First-principles data

HgAg$_{2}$SiSe$_{3}$Te in Cm, -0.75% biaxial strain in the (001) plane; DFT-PBEsol; cell volume per atom 26.2 Å³ per atom
PdRb$_{2}$Te$_{2}$ in Immm; PET-OMAD-S (machine-learned potential); cell volume per atom 34.3 Å³ per atom
RuGe$_{2}$ in I4/mcm; DFT-HSE06; cell volume per atom 15.3 Å³ per atom
BiLaO$_{2}$I$_{2}$ in P4mm; DFT-PBEsol; cell volume per atom 25.2 Å³ per atom
2H-WTe2 in P63/mmc; r2SCAN+rVV10; cell volume per atom 25.8 Å³ per atom
RhCaO$_{6}$I in P312; DFT-PBEsol; cell volume per atom 12.9 Å³ per atom
Ir2ZnZr in I4/mmm; N12; cell volume per atom 15.5 Å³ per atom
CaRhSiN in P4/nmm; MS-PBEl; cell volume per atom 15.9 Å³ per atom
ordered Sn$_{0.125}$Ge$_{0.25}$Si$_{0.625}$ in P-42m, +2% uniaxial strain along [001]; SG4; cell volume per atom 22.2 Å³ per atom
In5Al2As4Sb3 in R3m; DFT-r2SCAN; cell volume per atom 29.6 Å³ per atom
ZnHg$_{2}$PbS$_{4}$ in I-42m; DFT-PBEsol; cell volume per atom 25.4 Å³ per atom
PbCdSSe in P3m1; PBEsol+D3(BJ); cell volume per atom 29.4 Å³ per atom
Sn$_{2}$AgAuPd in P3m1; r2SCAN+SOC; cell volume per atom 20.5 Å³ per atom
Al$_{3}$PdZr$_{2}$ in R-3m; r2SCAN+D3(BJ)-ATM; cell volume per atom 17.2 Å³ per atom
TiSTe in R-3m; HSE06+D3(BJ); cell volume per atom 21.6 Å³ per atom
Li$_{2}$O in P4$_{2}$/mnm; PET-MAD-S 1.6 (machine-learned potential); cell volume per atom 9.4 Å³ per atom [expt.: Li2O (Fm-3m): volume = 8.19 Å³/atom (diffraction)]